KNaSe (P4/nmm); r2SCAN; volume: 31.4 Å³/atom; vs measured: KNaSe (Pnma): volume 28.00 Å³/atom (diffraction)
Ge3Si5 (P3m1); LAK; volume: 21.7 Å³/atom